When Hg₃Sr (#194) is calculated with r2SCAN, the volume per atom is 27.2 Å³ per atom. We ran r2SCAN on PtCaBa (#62) (spin polarisation off) and found that its volume per atom is 34.0 Å³ per atom. We ran r2SCAN on LiV3N4 (Cmmm) (no spin) and found that its volume per atom is 8.3 Å³ per atom. When Bi₄Cd₃Ba₂ (#64) is calculated with r2SCAN+rVV10, the volume per atom is 31.5 Å³ per atom. We ran r2SCAN on Sn₂ZnBeAs₄ (#82) and found that its volume per atom is 23.7 Å³ per atom. When Sn₂Rb₂O₃ (#166) is calculated with r2SCAN, the volume per atom is 23.3 Å³ per atom. In the lab, it shows a volume of 23.07 Å³/atom (diffraction). When CuSrSb (#194) is calculated with r2SCAN+rVV10, the volume per atom is 25.7 Å³ per atom. We ran r2SCAN on PtCuLiO₂ (#63) and found that its volume per atom is 10.2 Å³ per atom.